{"formula": "FeLi3Mn2O6", "sg": "C2/m", "xc": "PBE+U", "atomic volume [Å³/atom]": 9.4}
{"formula": "Na", "sg": "Im-3m", "xc": "PBE", "atomic volume [Å³/atom]": 37.0, "experiment": "volume 37.98 Å³/atom (78 K, diffraction)"}
{"formula": "Nb3Ta", "sg": "Pm-3n", "xc": "PW91", "atomic volume [Å³/atom]": 18.6}
{"formula": "Ca2Mn6P5", "sg": "I4/mmm", "xc": "PBE", "total magnetic moment per atom [μB/atom]": 0.82}
{"formula": "Zn6MnO8", "sg": "Fm-3m", "xc": "PET-OMat-S (machine-learned potential)", "remark": "without LO-TO splitting", "ω_max(Γ) [cm-1]": 538}
{"formula": "BiSbTe3", "case": "sheet", "xc": "PBEsol+D3", "E_vac − E_VBM [eV]": 5.07}
{"formula": "Ba3IrMn2O9", "sg": "R3m", "case": "under biaxial strain of -3% in the (0001) plane", "xc": "PBEsol", "total magnetic moment per atom [μB/atom]": 0.07}
{"formula": "Mo2NbZr", "sg": "P2/m", "xc": "PBEsol", "remark": "doubtful", "average Fermi velocity [10⁵ m/s]": 4.448}